{"formula": "Mg6GaSn", "sg": "Amm2", "xc": "DFT (PBEsol)", "average volume per atom [Å3/atom]": 21.6}
{"formula": "InSc6N7", "sg": "I4/mmm", "xc": "DFT (PBEsol)", "average volume per atom [Å3/atom]": 11.4}
{"formula": "IrHf2", "sg": "I4/mmm", "xc": "PET-MAD-S 1.6 (machine-learned potential)", "average volume per atom [Å3/atom]": 18.7}
{"formula": "Cd2Mg2STe2Se", "sg": "Amm2", "xc": "DFT (r2SCAN)", "average volume per atom [Å3/atom]": 29.8}
{"formula": "Zn5S3Se2", "sg": "Cm", "xc": "PBE0", "average volume per atom [Å3/atom]": 21.1}
{"formula": "ZnRhF6", "sg": "R-3", "case": "+1.6% biaxial strain in the (0001) plane", "xc": "DFT (r2SCAN)", "average volume per atom [Å3/atom]": 12.5}
{"formula": "Ba2SiS4", "sg": "P2_1/m", "xc": "r2SCAN+SOC", "average volume per atom [Å3/atom]": 27.3}
{"formula": "CaCsAt3", "sg": "P6_3/mmc", "xc": "PET-MAD-S 1.6 (machine-learned potential)", "average volume per atom [Å3/atom]": 50.5}
{"formula": "AlV3Zr2", "sg": "R-3m", "xc": "SevenNet-0 (machine-learned potential)", "average volume per atom [Å3/atom]": 17.1}
{"formula": "WVP2", "sg": "Pmc2_1", "xc": "DFT (r2SCAN)", "average volume per atom [Å3/atom]": 13.9}
{"formula": "CuRuScMg", "sg": "F-43m", "xc": "BEEF-vdW", "average volume per atom [Å3/atom]": 16.3}
{"formula": "rhombohedral In2ZnS4", "case": "+0.5% biaxial strain in the (0001) plane", "xc": "rVV10", "average volume per atom [Å3/atom]": 23.9, "observed": "unstrained In2ZnS4 (R3m): volume 22.65 Å³/atom (diffraction)"}
{"formula": "Ni2Co3Fe", "sg": "P2/m", "xc": "EAM (force field)", "average volume per atom [Å3/atom]": 11.1}
{"formula": "Cu4PtNb", "sg": "F-43m", "case": "-1.6% biaxial strain in the (110) plane", "xc": "DFT (r2SCAN)", "average volume per atom [Å3/atom]": 12.6}
{"formula": "ZrMoZn4", "sg": "F-43m", "xc": "DFT (r2SCAN)", "average volume per atom [Å3/atom]": 14.9}
{"formula": "MgSO4", "sg": "I-4", "xc": "DFT (PBEsol)", "average volume per atom [Å3/atom]": 17.3, "observed": "MgSO4 (Pnma): volume 11.30 Å³/atom (4 K, diffraction)"}
{"formula": "Zn2AgMg", "sg": "P4/mmm", "xc": "HISS", "average volume per atom [Å3/atom]": 16.7}
{"formula": "PtRhCu10", "sg": "C2/m", "xc": "DFT (PBEsol)", "average volume per atom [Å3/atom]": 11.9}
{"formula": "Zn2LiNi2Ca", "sg": "P-3m1", "xc": "DFT (PBEsol)", "average volume per atom [Å3/atom]": 15.9}
{"formula": "AlB2N3", "sg": "Imm2", "case": "at 20 GPa", "xc": "PET-OMAD-S (machine-learned potential)", "average volume per atom [Å3/atom]": 6.8}
{"formula": "HfOHI", "sg": "R-3m", "xc": "HSE06+D3(BJ)", "average volume per atom [Å3/atom]": 14.9}
{"formula": "Zn3BeS2Te2", "sg": "Amm2", "xc": "DFT (r2SCAN)", "average volume per atom [Å3/atom]": 22.4}
{"formula": "tetragonal SiS2", "sg": "I-42d", "case": "+0.8% biaxial strain in the (001) plane", "xc": "PET-OMat-S (machine-learned potential)", "average volume per atom [Å3/atom]": 23.4, "observed": "unstrained SiS2 (I-42d): volume 21.34 Å³/atom (diffraction)"}
{"formula": "InAlTe2", "sg": "I4/mcm", "xc": "WC", "average volume per atom [Å3/atom]": 28.8}